Calculations on Ni3CoFe2 (space group P2/m, #10) with DFT (LDA) yield a mean atomic volume of 10 Å³/atom. With DFT (r2SCAN), we obtain for CdBe4S2Se3 (space group Imm2) a mean atomic volume of 18 Å³/atom. Calculations on Sn2NbS4Se2 (space group P3m1, #156) with rev-vdW-DF2 yield a mean atomic volume of 23 Å³/atom. With PET-OMat-S+D3(BJ) (machine-learned potential), we obtain for cubic NbNaO3 (at 8 GPa) a mean atomic volume of 12 Å³/atom. Measurements on NbNaO3 (Pm-3m) at ambient pressure find a volume of 12.24 Å³/atom (diffraction). With PET-MAD-S 1.6 (machine-learned potential), we obtain for Al7PAs4Sb2 (space group R3m, #160) a mean atomic volume of 24 Å³/atom. Calculations on Ga5Mn2Hf (space group I4/mmm, #139) (spins alternating (100) planes) with DFT (r2SCAN) yield a mean atomic volume of 16 Å³/atom. Calculations on ZrBaN2 (space group P4/nmm, #129) (+3% uniaxial strain along [001]) with DFT (r2SCAN) yield a mean atomic volume of 19 Å³/atom. With DFT (PBEsol), we obtain for B6NP4As (space group P3m1, #156) (at 10 GPa) a mean atomic volume of 10 Å³/atom. Calculations on Al10MgO16 (space group R3m, #160) (-0.8% uniaxial strain along [1-100]) with PET-OMAD-S (machine-learned potential) yield a mean atomic volume of 9 Å³/atom. With Stillinger-Weber (force field), we obtain for ZnSe (space group P42/mnm, #136) a mean atomic volume of 25 Å³/atom. Measurements on ZnSe (F-43m) find a volume of 22.76 Å³/atom (diffraction). Calculations on ordered Hg0.5Zn0.5S0.5Te0.5 (space group R3m, #160) with DFT (r2SCAN) yield a mean atomic volume of 27 Å³/atom. With r²SCAN+rVV10, we obtain for CuAgSe6 (space group C2/m, #12) (-1% biaxial strain in the (100) plane) a mean atomic volume of 24 Å³/atom. With DFT (PBEsol), we obtain for Tb3TlRb2S6 (space group C2/m, #12) a mean atomic volume of 26 Å³/atom. Calculations on VZrSi (space group P-62m, #189) with DFT (r2SCAN) yield a mean atomic volume of 17 Å³/atom. In experiments on VZrSi (P4/nmm), the volume is 16.41 Å³/atom (diffraction). Calculations on C3H6N10O3 (space group P1, #1) (at 8 GPa) with r²SCAN+D3(BJ) yield a mean atomic volume of 8 Å³/atom. When C3H6N10O3 (P1) at ambient pressure is measured, the volume is 9.53 Å³/atom (296 K, diffraction). With DFT (PBEsol), we obtain for beta-GaCo (+1.2% uniaxial strain along [001]) a mean atomic volume of 11 Å³/atom. When unstrained GaCo (Pm-3m) is measured, the volume is 11.92 Å³/atom (diffraction). Calculations on VNi (space group P4/mmm) (+1% uniaxial strain along [001]) with TM yield a mean atomic volume of 12 Å³/atom. With PET-OMat-S (machine-learned potential), we obtain for Al5Co4Ir (space group P4/mmm, #123) a mean atomic volume of 12 Å³/atom. With rMS-RPBEl, we obtain for Ti5W4Al (space group P4/mmm) a mean atomic volume of 16 Å³/atom. Calculations on La3Pd2Ge4 (space group C2/m) with MACE-MPA-0 (machine-learned potential) yield a mean atomic volume of 24 Å³/atom. Calculations on Mg3AuRh4 (space group P4/mmm, #123) with DFT (PBEsol) yield a mean atomic volume of 15 Å³/atom. With SevenNet-0 (machine-learned potential), we obtain for Sc2GeSe4 (space group Fd-3m, #227) a mean atomic volume of 27 Å³/atom. With hybrid DFT (HSE06), we obtain for SnIn2NiO6 (space group R3, #146) a mean atomic volume of 12 Å³/atom. With DFT (PBEsol), we obtain for Ru2CaBa3Se9 (space group P-3m1, #164) a mean atomic volume of 26 Å³/atom. Calculations on ordered Cd0.6Zn0.4S (space group I-4m2, #119) with DFT (LDA) yield a mean atomic volume of 22 Å³/atom. With DFT (PBEsol), we obtain for PdFe3Sc4 (space group Cmmm, #65) (remark: doubtful: it relaxed to a cell whose proportions differ from the given one's by over 8%) a mean atomic volume of 15 Å³/atom. With DFT (r2SCAN), we obtain for HfN (space group P63/mmc, #194) (-2.25% uniaxial strain along [0001]) a mean atomic volume of 11 Å³/atom. When unstrained HfN (Fm-3m) is measured, the volume is 11.53 Å³/atom (diffraction). Calculations on Hg2GeTe4 (space group I-4, #82) (-3% biaxial strain in the (100) plane) with DFT (r2SCAN) yield a mean atomic volume of 33 Å³/atom. Calculations on W3Ge4 (space group I4/mmm, #139) with PET-OMAD-S (machine-learned potential) yield a mean atomic volume of 15 Å³/atom. With PET-OMat-S (machine-learned potential), we obtain for Cs2Mg2Zn6As3P3 (space group Fmm2) (Fmm2 order with 57% unlike pairs) a mean atomic volume of 24 Å³/atom. Calculations on Ge2Pb3ZnO6 (space group P4mm, #99) with r²SCAN+rVV10 yield a mean atomic volume of 17 Å³/atom. With DFT (r2SCAN), we obtain for In6S7 (space group P21/m) (+0.8% uniaxial strain along [010]) a mean atomic volume of 24 Å³/atom. Experimentally, unstrained In6S7 (P21/m) has a volume of 22.86 Å³/atom (diffraction).